Computed values

formula & symmetry & case & theory & remark & result & expt. \\
\hline
orthorhombic Zn$_{3}$MgSTe$_{3}$ & Amm2 & - & r2SCAN meta-GGA & - & minimum optical phonon frequency ω$_{min}$ at the Γ point (imaginary modes negative) 41.90 cm^-1 & - \\
monoclinic Tl$_{2}$Al$_{3}$P$_{3}$S$_{3}$ & Pm & - & DFT (PBEsol) & - & minimum optical phonon frequency ω$_{min}$ at the Γ point (imaginary modes negative) 28.92 cm^-1 & - \\
orthorhombic Al$_{2}$PdZr & Cmcm & - & PET-OMat-S (machine-learned potential) & - & minimum optical phonon frequency ω$_{min}$ at the Γ point (imaginary modes negative) 103.8 cm^-1 & - \\
half-Heusler BiPdSc & - & - & DFT (PBEsol) & - & minimum optical phonon frequency ω$_{min}$ at the Γ point (imaginary modes negative) 151.9 cm^-1; isotropic average of the lattice thermal conductivity tensor at 300 K 9.692 W m⁻¹ K⁻¹; lattice thermal conductivity (κ$_{xx}$ + κ$_{yy}$ + κ$_{zz}$)/3 at 300 K with one isotope per element 9.770 W m⁻¹ K⁻¹ & - \\
Ru5Rh3 & Amm2 & - & MACE-MPA-0 (machine-learned potential) & - & minimum optical phonon frequency ω$_{min}$ at the Γ point (imaginary modes negative) 113.6 cm^-1 & - \\
Rb2Ag2SeTe & P-6m2 & -3% biaxial strain in the (10-10) plane & DFT-LDA & - & minimum optical phonon frequency ω$_{min}$ at the Γ point (imaginary modes negative) 44.47 cm^-1 & - \\
rhombohedral Ni$_{2}$PdGe$_{4}$ & R$\bar{3}$m & +3% biaxial strain in the (0001) plane & DFT (PBEsol) & - & minimum optical phonon frequency ω$_{min}$ at the Γ point (imaginary modes negative) 63.65 cm^-1 & - \\
Hg7SeTe6 & R3m & - & DFT (PBEsol) & metallic, and in good metals electrons carry most of the heat; the lattice part leaves out scattering by electrons, so may be too high & minimum optical phonon frequency ω$_{min}$ at the Γ point (imaginary modes negative) 13.11 cm^-1; isotropic average of the lattice thermal conductivity tensor at 300 K 1.313 W m⁻¹ K⁻¹; basal-plane (⊥ c) lattice thermal conductivity at T = 300 K 1.241 W m⁻¹ K⁻¹; lattice thermal conductivity κ$_{L}$ along c at 300 K 1.458 W m⁻¹ K⁻¹; lattice thermal conductivity (κ$_{xx}$ + κ$_{yy}$ + κ$_{zz}$)/3 at 300 K with one isotope per element 1.316 W m⁻¹ K⁻¹ & - \\
ZrPt2S2Se4 & C2/m & - & r²SCAN+rVV10 & - & minimum optical phonon frequency ω$_{min}$ at the Γ point (imaginary modes negative) -61.10 cm^-1 & - \\
trigonal Mg$_{5}$CaP$_{4}$ & P$\bar{3}$m1 & +2.4% biaxial strain in the (0001) plane, other dimensions held & r2SCAN meta-GGA & - & minimum optical phonon frequency ω$_{min}$ at the Γ point (imaginary modes negative) 81.13 cm^-1; average ε$_{∞}$ 7.477; orientationally averaged refractive index in the long-wavelength limit 2.735; birefringence Δn (n$_{e}$ − n$_{o}$) 0.059 & - \\
tetragonal In$_{4}$CuNi & P4/mmm & on the lattice of NiAuIn4 & DFT (PBEsol) & - & minimum optical phonon frequency ω$_{min}$ at the Γ point (imaginary modes negative) 62.81 cm^-1 & - \\
tetragonal TaLaO$_{4}$ & I4$_{1}$/amd & on the lattice of LaVO4 & r2SCAN meta-GGA & - & minimum optical phonon frequency ω$_{min}$ at the Γ point (imaginary modes negative) -85.01 cm^-1 & - \\
CdSe & Pmmn & - & r2SCAN meta-GGA & - & minimum optical phonon frequency ω$_{min}$ at the Γ point (imaginary modes negative) 25.13 cm^-1; isotropic average of the lattice thermal conductivity tensor at 300 K 1.559 W m⁻¹ K⁻¹; lattice thermal conductivity (κ$_{xx}$ + κ$_{yy}$ + κ$_{zz}$)/3 at 300 K with one isotope per element 1.570 W m⁻¹ K⁻¹ & CdSe (P63mc): thermal conductivity 9 W/(m K) (295 K) \\
trigonal Ge$_{3}$Sn$_{3}$S$_{2}$Se$_{4}$ & P$\bar{3}$m1 & - & DFT (PBEsol) & - & minimum optical phonon frequency ω$_{min}$ at the Γ point (imaginary modes negative) -92.75 cm^-1 & - \\
orthorhombic InGaNAs & Pmn2$_{1}$ & - & r2SCAN meta-GGA & - & minimum optical phonon frequency ω$_{min}$ at the Γ point (imaginary modes negative) 76.17 cm^-1 & - \\
triclinic SnAgI$_{3}$ & P1 & - & SevenNet-l3i5+D3(BJ) (machine-learned potential) & doubtful & minimum optical phonon frequency ω$_{min}$ at the Γ point (imaginary modes negative) 11.34 cm^-1 & - \\